Simulation summary

β-GaSe (#194), -0.75% [1-100] uniaxial strain by HSE06+D3 => computed E_g^dir 2.020 eV, total energy per atom referenced to zero strain 0.566 meV atom⁻¹, σ (uniaxial, tension positive) -0.758 GPa; vs experimental value: unstrained GaSe (P63/mmc): smallest direct gap 1.97 eV (powder, diffuse reflectance)
Ca₂Al₂Se₅ (#164), +1.5% biaxial strain parallel to (0001) by r2SCAN+D3(BJ) => computed E_g^dir 1.261 eV
RbTaSI₄ (#5) by rVV10 => computed E_g^dir 1.244 eV
RbLi₂BiBr₃Cl₃ (#1), -1% biaxial strain parallel to (100) by hybrid DFT (HSE06) => computed E_g^dir 4.563 eV
SrAgAsO4 (Cmcm) by hybrid DFT (HSE06) => computed E_g^dir 4.109 eV
YAgF4 (P4/mmm) by PBE0-1/3 => computed E_g^dir 6.495 eV, median photon energy of the optical transitions 15.88 eV
B₂Al₃P₂As₃ (#160) by DFT (r2SCAN) => computed E_g^dir 0.787 eV
MoN₂ (#194), -1.2% [11-20] uniaxial strain by r2SCAN+rVV10 => computed E_g^dir 1.391 eV
MgHgTe₂ (#122) by r2SCAN+SOC => computed E_g^dir 1.010 eV
ZnPb₄S₂Te₃ (#160) by HSE12 => computed E_g^dir 1.466 eV
Sr3SnSe4 (Cmmm) by M05-2X => computed E_g^dir 4.722 eV
2H-WSe₂ (#194), +3% [11-20] uniaxial strain, lateral dimensions fixed by HSE06+D3(BJ) => computed E_g^dir 1.734 eV; vs experimental value: unstrained WSe2 (P63/mmc): smallest direct gap 1.62 eV (300 K, piezoreflectance)